Computed values

[DFT (r2SCAN)] C1 Mo1 V1 (No. 156): density of states within about 0.2 eV of the Fermi level = 0.474 states/eV per atom, mean Fermi velocity = 4.842 10⁵ m/s
[MACE-MPA-0 (machine-learned potential)] strontium aluminum niobate (No. 123): shear modulus (Hill average) = 97.29 GPa, Young's modulus (Hill average) = 242.2 GPa, elastic constant C11 = 316.9 GPa, elastic constant C12 = 93.99 GPa, elastic constant C13 = 95.06 GPa, elastic constant C33 = 235.2 GPa
[SevenNet-0 (machine-learned potential)] LiLaMo2O8 (I-4): lowest optical phonon at the zone centre (negative if imaginary) = -182.1 cm⁻¹
[DFT (PBEsol)] Pb2SSe, sheet (remark: doubtful): ionization energy = 4.40 eV
[DFT (PBEsol)] As1 W1 (No. 186): density = 12.75 g/cm³, mean distance to the nearest neighbour = 2.531 Å, lattice constant a = 2.975 Å, lattice constant c = 8.797 Å, mean distance from the As site to its 4 nearest neighbours = 2.536 Å
[DFT (PBE)] Al2 Ga1 N2 P1 (No. 4), uniaxial strain ∥ [100]: +1%: longest distance from P to its first shell of neighbours = 2.367 Å, mean transverse strain = -0.262 %
[PET-OMat-S (machine-learned potential)] C1 Mo3 (No. 62): formation energy = 0.01 eV/atom
[rev-vdW-DF2] Mo1 S1 Se1 Te2 W1 (No. 156), +4.5% (0001) biaxial strain, out-of-plane dimension fixed: energy relative to the unstrained cell = 49.59 meV/atom, mean in-plane stress, positive in tension = 7.431 GPa
[MS2] As1 I1 In1 Sc1 (No. 187), in the unit cell of InGaAsI (remark: doubtful): density of states within about 0.2 eV of the Fermi level = 0.160 states/eV per atom
[DFT (LDA)] Hf1 Se4 Ti1 (No. 65), pressurized to 6 GPa: density of states within about 0.2 eV of the Fermi level = 0.170 states/eV per atom
[PBE+D3(BJ)] Mo1 S4 Se4 W3 (No. 25), biaxial ε∥ = +2%, (010) plane: longest distance from W to its first shell of neighbours = 2.534 Å, strain normal to the (010) plane = -0.690 %
[DFT (PBEsol)] Co3 Ni1 Sn2 (No. 38): net magnetic moment = 0.41 μB/atom
[AM05] barium ferroniobate (No. 123), biaxial ε∥ = -3%, (110) plane (remark: not the ground state): density of states within about 0.2 eV of the Fermi level = 0.269 states/eV per atom, spin polarisation near the Fermi level = -34.73 %, largest spin moment on one atom = 3.068 μB, energy relative to the unstrained cell = 20.14 meV/atom, mean in-plane stress, positive in tension = -8.410 GPa
[DFT (PBEsol)] Al3 N4 Sc1 (No. 221): static dielectric constant = 33.8; vs measured: Sc0.25Al0.75N (alloy, wurtzite, P63mc): static permittivity 22 (film, along c, 300 K, capacitance-voltage)
[PBE+D3(BJ)] WMoSe2Te2 (P-6m2): formation energy = -0.35 eV/atom
[r2SCAN+D3(BJ)] coesite (silicon(IV) oxide) (No. 15), +2.25% (001) biaxial strain, out-of-plane dimension fixed: theoretical band gap = 6.22 eV; vs measured: unstrained SiO2 (quartz, P3121): band gap 9.0 eV (approximate)
[DFT (r2SCAN)] Al4 Ba1 (No. 139), pressurized to 6 GPa: volume = 21.6 Å³/atom
[DFT (PBE)] N4 Nb1 Zr3 (No. 139): volume = 11.8 Å³/atom
[DFT (PBE)] Co8 Cr1 Si4 Y1 (No. 140): largest spin moment on one atom = 1.020 μB
[DFT (r2SCAN)] Al1 Ga2 O6 Sc1 (No. 148), R-3-ordered, unlike-pair fraction 100%: theoretical band gap = 4.33 eV
[DFT (PBEsol)] Hf1 N3 Zr2 (No. 164): density = 9.560 g/cm³, mean distance to the nearest neighbour = 2.254 Å, lattice constant a = 3.203 Å, lattice constant c = 7.879 Å, mean distance from the Hf site to its 6 nearest neighbours = 2.243 Å
[TPSS] Cl1 Mn2 P1 (No. 99) (remark: doubtful: it includes the strain energy of another functional's geometry): formation energy = -0.22 eV/atom
[DFT (LDA)] In6Ga2Se5S3 (Pm), -1.6% biaxial strain in the (001) plane: hole mass (harmonic mean over directions) = 0.213 m_e, energy relative to the unstrained cell = 4.018 meV/atom, mean in-plane stress, positive in tension = -1.572 GPa
[DFT (PBE)] Cd3 P4 Zn3 (No. 111) (remark: doubtful): density of states within about 0.2 eV of the Fermi level = 0.112 states/eV per atom